Computed values

According to PBE0@PBE, a two-dimensional crystal of ordered Hf<sub>0.75</sub>Zr<sub>0.25</sub>S<sub>2</sub> [#164] (N = 2 layers) has an electron affinity χ of 4.55 eV.
According to DFT-LDA, ordered InAs<sub>0.5</sub>P<sub>0.5</sub> [#115] (remark: doubtful: it includes the strain energy of another functional's geometry) has an energy relative to the composition-weighted average of InP and InAs in their F-43m forms of 6.508 meV/atom.
According to DFT (PBEsol), the point defect S<sub>i</sub><sup>0</sup> in spinel iron chromium sulfide [#227] (28 atoms per supercell, pure elements as reference) has a formation enthalpy of 1.32 eV.
According to HSE06 hybrid DFT, the rock-salt lead(II) sulfide(001) surface (11.8 Å thin film) has a computed smallest direct gap of 1.741 eV. In the lab, bulk PbS (rocksalt, Fm-3m) shows a smallest direct gap of 0.41 eV (300 K).
At the DFT (PBE) level, wurtzite cadmium selenide [#186] shows a unit-cell edge length a of 4.383 angstrom, a cell length c of 7.153 angstrom, a D<sub>calc</sub> of 5.340 g/cm^3, an avg. NN distance r<sub>NN</sub> of 2.682 angstrom and an average nearest-neighbor distance around Se (CN = 4) of 2.684 angstrom. Experimentally, it has a = 4.3, c = 7.01 Å (wurtzite, 300 K) and a density of 5.66 g/cm³ (cadmoselite, wurtzite type, X-ray density).
According to PW91, the LaNiZn(10-10) surface [#189] (18.5 Å thin film) has a density of states within about 0.2 eV of the Fermi energy of 0.760 states/eV per atom.
According to vdW-DF2, a two-dimensional crystal of tungstenite (tungsten disulphide) [#194] (1-layer slab) has a harmonic average of the effective mass of holes over crystal directions of 1.969 m₀.
At the PBE0@PBE level, the silicon dioxide(100) surface [#4] (4.4 Å thin film) shows a computed smallest direct gap of 7.996 eV. Measurements on bulk SiO2 (P42/mnm) find an optical gap of 8.75 eV (single crystal, 290 K, optical absorption threshold).
At the PBE+D3(BJ) level, substitutional vanadium on the niobium site in MoNbSe<sub>2</sub>Te<sub>2</sub> [#187] (11.1% V doping) shows a net spin magnetic moment per cell of 1.64 μ_B and a largest on-site spin moment of 0.987 μ_B.
According to r2SCAN meta-GGA, the GeHgSb<sub>2</sub>(11-20) surface [#160] (9.0 Å thin film) (remark: doubtful) has a density of states within about 0.2 eV of the Fermi energy of 0.155 states/eV per atom.
At the PBE+D3(BJ) level, the (001) surface of KF [Fm-3m] (10.8 Å film) shows an E<sub>vac</sub> − E<sub>VBM</sub> of 5.96 eV. In experiments on KF (Fm-3m), the ionisation energy is 10.44 eV (photoelectric threshold).
At the HSEsol level, the point defect Co<sub>Ru</sub> in marcasite-type ruthenium diphosphide (on 1 of 8 sublattice sites) shows a computed largest gap near E<sub>F</sub> of 0.973 eV, a computed energy gap between occupied and unoccupied states of 0.973 eV, a net spin magnetic moment per cell of 1 μ_B and a largest on-site spin moment of 1.011 μ_B. When undoped RuP2 (Pnnm) is measured, the optical gap is 0.8 eV (298 K).
At the r2SCAN meta-GGA level, CN<sub>5</sub>Ta<sub>2</sub>W<sub>4</sub> [#8] shows a density of states within about 0.4 eV of the Fermi energy of 0.391 states/eV per atom and an energy relative to the composition-weighted average of TaW<sub>2</sub>N<sub>3</sub> and TaW<sub>2</sub>C<sub>3</sub> in their Amm2 forms of -41.42 meV/atom.
At the DFT (PBE) level, the (110) surface of rutile TiO2 [P42/mnm] (9.7 Å film) (remark: doubtful: it includes the strain energy of another functional's geometry) shows a surface energy of 0.68 J/m². Experimentally, TiO2 (rutile, P42/mnm) has a mean surface energy of 2.2 J/m² (anhydrous surface).
According to WC, Bi substituting for Nb in a sheet of NbSe2 (25% Bi) (remark: doubtful) has a density of states within about 0.4 eV of the Fermi energy of 0.527 states/eV per atom.
According to HSE06 hybrid DFT, the point defect Se<sub>Te</sub> in trigonal tellurium [#154] (on 1 of 27 sublattice sites) has a computed energy gap between occupied and unoccupied states of 0.052 eV.
At the DFT (PBE) level, a neutral Ti vacancy in TiAgZn3P4 [P-43m] (36-atom cell) shows a density of states within about 0.4 eV of the Fermi energy of 0.532 states/eV per atom.
According to DFT (PBE), CuAu-ordered GaAs<sub>0.5</sub>Sb<sub>0.5</sub> [#115] has a frequency of the highest optical mode at Γ in the computed cell of 228.7 cm-1.
At the DFT (PBE) level, the point defect Se<sub>S</sub> (site 3 of 6) in PdS<sub>6</sub>WZr [#8] (on 1 of 18 sublattice sites) (remark: doubtful: it includes the strain energy of another functional's geometry) shows an energy of substitution of 0.23 eV.
At the SCAN level, ordered Sr<sub>0.5</sub>Ca<sub>0.5</sub> [#123] (remark: doubtful: it includes the strain energy of another functional's geometry) shows a ΔH<sub>f</sub> of 0.01 eV/atom.
At the HSE06@PBE level, the point defect v<sub>Se</sub><sup>0</sup> (next to 3 W) in MoS<sub>3</sub>SeW [#156] (36 atoms per supercell) shows a computed largest gap near E<sub>F</sub> of 1.117 eV and a computed energy gap between occupied and unoccupied states of 1.117 eV.
At the optB88-vdW level, the point defect Ga<sub>In</sub> in FH<sub>2</sub>In [#123] (on 1 of 8 sublattice sites) shows a density of states within about 0.4 eV of the Fermi energy of 0.054 states/eV per atom.
At the SevenNet-l3i5 (machine-learned potential) level, BRbSe<sub>3</sub> [#14] shows a ΔH<sub>f</sub> of -0.56 eV/atom.
At the PET-OMat-S (machine-learned potential) level, tetragonal lanthanum dicarbide [#139] shows a V/N of 17.1 Å3/atom. As measured, LaC2 (I4/mmm) has a volume of 16.95 Å³/atom (diffraction).